DFT results

With r2SCAN meta-GGA, we obtain for PTeO3F3 [P41, tetragonal] an E_f of -2.14 eV atom⁻¹. With r2SCAN meta-GGA, we obtain for EuCuF4 [I4/mcm] a ρ of 5.84 g/cm^3, a cohesive energy (E_coh) of 4.71 eV atom⁻¹ and a D(EF) of 0.95 per eV per atom. With DD-r²SCANH with spin-orbit coupling, we obtain for BaAl2O4 [Imm2, orthorhombic] an Eg^dir − Eg (DD-r2SCANH) of 0.39 eV. Calculations on Na2NiIrO4 [P2/m, monoclinic] with r²SCAN+U yield an average volume per atom of 10.7 Å³/atom. Calculations on Re2RuOs [Imm2, orthorhombic] with r2SCAN meta-GGA yield a magnetic moment of 0.00 μB per atom. Calculations on Ga2SbAs [I-42d] with r²SCAN+rVV10 yield an average volume per atom of 25.3 Å³/atom. Calculations on Fe2NiIr [P4/mmm, tetragonal] with r²SCAN with spin-orbit coupling in second variation yield a r2SCAN m_orb at the site with the largest local moment of 0.071 μB. With r²SCANh, we obtain for BiInO3 [R3c, rhombohedral] a computed band-gap energy of 4.28 eV. With HSE06 hybrid DFT, we obtain for Li4MoO5 [P-1, triclinic] a computed band-gap energy of 4.20 eV. Calculations on Li7Pt [P-6m2] with r2SCAN meta-GGA yield an average volume per atom of 16.0 Å³/atom. With HSEsol, we obtain for CuGaI4 [I-4, tetragonal] a computed smallest direct band-gap energy Eg,dir of 3.09 eV, a computed Eg (with SOC) of 2.70 eV, a ρ of 4.89 g/cm^3 and an E_hull (compound itself excluded from the hull) of -33 meV/atom. With the RPA on formation and cohesion (on PBEsol's orbitals), we obtain for V2P [Pnma, orthorhombic] a random-phase-approximation (RPA) formation energy of -0.82 eV atom⁻¹ and a cohesive energy in the random-phase approximation of 5.29 eV atom⁻¹. With r²SCAN+U, we obtain for NaV(SO4)2 [C2/m, monoclinic] (remark: the magnetic order is undecided) a magnetic moment of 0.00 μB per atom. With r2SCAN meta-GGA, we obtain for La2MnCrO6 [P21/c, monoclinic] an average volume per atom of 11.9 Å³/atom. Experiment gives Bi2O3 (P-421c) a volume of 16.91 Å³/atom (diffraction). Experiment gives Bi2O3 (monoclinic, P21/c) a formation enthalpy of -574 kJ/mol (298 K). With RPBE, we obtain for Bi2O3 [Iba2, orthorhombic] (compare: structure) a volume calculated with the RPBE functional of 23.09 Å³/atom and a RPBE formation energy of -1.068 eV atom⁻¹. With HSE06 hybrid DFT, we obtain for NaReO4 [I41/a] a computed band-gap energy of 4.98 eV. Calculations on Fe4Rh [R-3m] with r2SCAN meta-GGA yield a computed band-gap energy of 0.00 eV. With r2SCAN meta-GGA, we obtain for TiNiBe [Pnma, orthorhombic] (non-spin-polarized) a ρ of 5.51 g/cm^3, a cohesive energy (E_coh) of 4.74 eV atom⁻¹ and a D(EF) of 0.637 per eV per atom. Calculations on He2NiO2 [R-3m, rhombohedral] with r²SCAN+rVV10 yield a bulk modulus of 28 GPa. Calculations on SiNHCl7 [P1, triclinic] with r²SCAN+rVV10 yield a ρ of 1.99 g/cm^3, an E_hull (compound itself excluded from the hull) of 204 meV/atom and a cohesive energy (E_coh) of 2.83 eV atom⁻¹. Calculations on ordered W0.5Mo0.5Cl3 [P312, trigonal] with r²SCAN+U+rVV10 yield an average volume per atom of 24.2 Å³/atom. With r2SCAN meta-GGA, we obtain for Lu2TeO6 [P321, trigonal] an ion-clamped dielectric constant (r²SCAN) of 3.71. Calculations on Co2NiPdN [P4/mmm, tetragonal] with DFT (PBE) yield an E_f of 0.03 eV atom⁻¹. With HSE06 hybrid DFT, we obtain for Na4LiTlSe4 [I222] an average volume per atom of 25.8 Å³/atom. Calculations on Rb2PdSe2 [Immm] with r²SCAN+rVV10 yield a ρ of 5.02 g/cm^3, an E_hull (compound itself excluded from the hull) of -53 meV/atom and a cohesive energy (E_coh) of 3.35 eV atom⁻¹. With r2SCAN meta-GGA, we obtain for CaRe2O6 [Pmc21, orthorhombic] an E_f of -2.09 eV atom⁻¹. Calculations on La2CoMnO6 [C2/m, monoclinic] with DFT (PBE) yield a ρ of 6.83 g/cm^3, an E_hull (compound itself excluded from the hull) of 5 meV/atom, a cohesive energy (E_coh) of 6.06 eV atom⁻¹ and a D(EF) of 0.23 per eV per atom. Experiment gives SbSeBr (Pnma) a band gap of 1.84 eV (SbSI type). With HSEsol, we obtain for SbSeBr [Pnma] a computed band-gap energy of 1.91 eV. Calculations on Zr2CuCd [Fm-3m, cubic] with DFT (PBE) yield an average volume per atom of 19.8 Å³/atom. Calculations on Na2TlBi5 [I4/mmm, tetragonal] with r2SCAN meta-GGA yield an E_f of -0.14 eV atom⁻¹. Measurements on YAlO3 (P63/mmc) find a volume of 12.34 Å³/atom (diffraction). With DFT (PBE), we obtain for YAP (YAlO3) an average volume per atom of 10.4 Å³/atom. With r2SCAN meta-GGA, we obtain for HfCoB4 [Cmmm, orthorhombic] a magnetic moment of 0.00 μB per atom.